monoclinic Rb2Li2PtO4 (#12) by SevenNet-0 (machine-learned potential) → V/N 14 Å3/atom
tetragonal Ti3Fe2Zn (#123), pressure: 7.5 GPa by LDA → V/N 12 Å3/atom
Al4BNSb4 (R3m) by r²SCAN+SOC → V/N 23 Å3/atom
rhombohedral SrAg2Ga (#166), uniaxial strain ∥ [1-100]: +0.8% by PBEsol → V/N 24 Å3/atom
orthorhombic La4BiSbO4 (#65) by r²SCAN+D3(BJ) → V/N 23 Å3/atom
SrHfNiAs2 (I-4m2) by HISS → V/N 22 Å3/atom
HfMo2TiN2 (Pm) by HSE06 → V/N 13 Å3/atom
rhombohedral GaSF (#160) by BLYP+D3(BJ) → V/N 19 Å3/atom
tetragonal ZnLa2N2 (#139) by r2SCAN → V/N 18 Å3/atom
cubic GaB3N4 (#215) by TPSS → V/N 7 Å3/atom
hexagonal IrGa (#194) by HSE06 → V/N 16 Å3/atom [lab value: IrGa (Pm-3m): volume = 13.55 Å³/atom (diffraction)]
tetragonal Pt5AlSn (#123) by r²SCAN+SOC → V/N 17 Å3/atom
monoclinic Bi4PdRh (#10) by PBEsol → V/N 24 Å3/atom
O1-NiO2 (P-3m1) by rVV10 (remark: doubtful: it relaxed to a cell whose proportions differ from the given one's by over 8%) → V/N 10 Å3/atom
cubic BaCaAuAg (#216) by PET-OMat-S (machine-learned potential) → V/N 30 Å3/atom
Ag3BiSe4 (P-43m) by OFR2 → V/N 28 Å3/atom